Simulation summary

ordered Cd$_{0.5}$Zn$_{0.5}$Cl$_{2}$ (P2/m); PBE+D3(BJ); atomic volume 23 A^3/atom
Sn2SSe3 (P-3m1); optB88-vdW; atomic volume 25 A^3/atom
Pb2Si4C5Ge (P3m1); rev-vdW-DF2; atomic volume 15 A^3/atom
beta-NiZn (Pm$\bar{3}$m), -2.4% uniaxial deformation along [001]; PBEsol; atomic volume 11 A^3/atom; vs expt.: unstrained NiZn (Pm-3m): volume 12.30 Å³/atom (diffraction)
Sn$_{2}$ZnO$_{3}$ (Cmm2); r2SCAN+D3(BJ); atomic volume 17 A^3/atom
Au$_{2}$PdSn (Fm$\bar{3}$m); PBEsol; atomic volume 17 A^3/atom
Sr4WCr3O12 (P4/mmm); PBE+U; atomic volume 12 A^3/atom
spinel magnesium orthosilicate, -2.4% uniaxial deformation along [110]; MACE-MPA-0+D3(BJ) (machine-learned potential); atomic volume 9 A^3/atom; vs expt.: unstrained Mg2SiO4 (Fd-3m): volume 9.36 Å³/atom (diffraction)